Compound; Symmetry; Case; Theory; Remark; Calculated E_gap [eV]; experiment
Ga₃Al₂As₅; R3m; (11-20) surface plane, thickness t = 8.1 Å; PBE+D3(BJ); -; 1.14; Al0.40Ga0.60As (alloy, F-43m): band gap = 1.92 eV (film, 296 K, band-edge photoluminescence peak energy, composition by AES)
WRu; R-3m; (11-20) surface plane, thickness t = 5.5 Å; r2SCAN+SOC; -; 0.00; bulk WRu (phase not stated): band gap = 0 eV (a metal, no gap)
L11 CoPt; R-3m; (11-20) surface, 6.8 Å film; DFT (PBE); -; 0.00; bulk CoPt (P4/mmm): band gap = 0 eV (metallic, no gap)
LuInO₃; R-3; (10-11) surface plane, thickness t = 9.2 Å; HSE06@PBE; -; 3.30; -
wurtzite aluminium arsenide; P6₃mc; (11-20) surface plane, thickness t = 16.2 Å; RPBE; -; 1.63; bulk AlAs (F-43m): band gap = 2.16 eV (approximate)
WMoS₄; Pm; -; HSE06@PBE; -; 1.33; WMoS4 (alloy, P63/mmc): band gap = 1.4 eV (photoluminescence at ambient conditions)
SnGeSi₁₄; Cm; -; DFT (PBEsol); doubtful: the gap is so narrow that the bands may be crossed or inverted; 0.03; -
gallium bismide; P4/nmm; (100) surface plane, thickness t = 7.0 Å; BLYP; -; 0.00; -
TiPtSiGe; Pmn21; -; DFT (PBE); -; 0.00; -
Mo₃Ag₂; C2/m; (100) surface plane, thickness t = 13.6 Å; r2SCAN+SOC; -; 0.00; -
Cs₂LiGaH₆; P-3m1; -; HSE06+D3(BJ); -; 2.73; -
zinc(II) oxide; -; thin film exposing the (100) face, ca. 11 Å thick, outermost zinc exchanged for cadmium; HSEsol; -; 2.12; -
rock-salt magnesia; -; -; DFT (PBE); -; 4.75; band gap = 7.8 eV (rock-salt, approximate)
YInScAlN₄; Cm; -; HSEsol; -; 2.71; -
Ga₄Se₃S; Cm; 2D slab, 1-layer; HSE06@PBE; -; 2.95; -
Ge₄STe₂Se; -; 2D slab; hybrid DFT (HSE06); -; 1.13; -